| formula | symmetry | system | functional | result | observed |
|---|---|---|---|---|---|
| Na2BeF4 | I-42m | - | r2SCAN+rVV10 | magnetic moment 0.00 Bohr magnetons per atom | - |
| Cu3TeSe3Cl | R3m | - | r2SCAN+rVV10 | volume per atom 22.4 Å3/atom | - |
| ZrO2 | Pmma | - | PBE | formation energy per atom -3.28 eV atom⁻¹ | ZrO2 (monoclinic, P21/c): formation enthalpy -261.5 kcal/mol (298 K) |
| Fe2O3 | C2 | - | PBE | formation energy per atom -1.25 eV atom⁻¹ | Fe2O3 (α, haematite, corundum type, R-3c): formation enthalpy -822 kJ/mol, or -1.7 eV/atom (298 K) |
| Pt7Pb | I4/mmm | - | r²SCAN | K_0 225 GPa | - |
| zinc blende BeO | - | - | r²SCAN | magnetic moment 0.00 Bohr magnetons per atom | - |
| InMo3Te3 | P63/m | - | a Pourbaix diagram (r2SCAN, with tabulated energies of ions and oxides) | fraction of atoms, not counting oxygen and hydrogen, that pass into solution or the gas phase at pH 0 and a potential of 0 V 57 %; Pilling–Bedworth ratio for the O-containing solids formed at pH 0 and 0 V 0.0; thermodynamic driving force for aqueous decomposition at pH 0 and a potential of 0 V 0.74 eV atom⁻¹ | - |
| MgCd3Se4 | I-42m | - | r2SCAN+rVV10 | formation energy per atom -0.91 eV atom⁻¹ | - |
| TaNiIr2 | Pmma | - | r²SCAN | theoretical density 18.53 g/cm3; cohesive energy E_c 7.30 eV atom⁻¹; electronic density of states at the Fermi level N(E_F) 0.48 per eV per atom | - |
| Na2Nb3B10 | R-3m | - | PBE | volume per atom 10.4 Å3/atom | - |
| Ba3Au2O6 | Pmmm | - | r2SCAN+rVV10 | theoretical density 7.61 g/cm3; cohesive energy E_c 4.73 eV atom⁻¹ | - |
| CsMgAs | P4/nmm | - | r²SCAN | volume per atom 31.1 Å3/atom | - |
| Li3Y3Sb4 | I-43d | - | r²SCAN | volume per atom 23.1 Å3/atom | - |
| Y2Mg6S9 | P-31m | - | DD-r2SCANH with spin-orbit coupling | theoretical bandgap energy 3.88 eV | - |
| LuFeCo | Imma | transition: Curie | PBE linear response | paramagnetic Curie temperature θ_p from linear-response theory 1147 K; energy width of the spin-wave dispersion from a linear-response (LR) calculation 736 meV; magnon stiffness (linear response) 686 meV Å² | - |
| EuTaO4 | I41/a | - | r²SCAN | theoretical density 8.56 g/cm3; cohesive energy E_c 6.82 eV atom⁻¹ | - |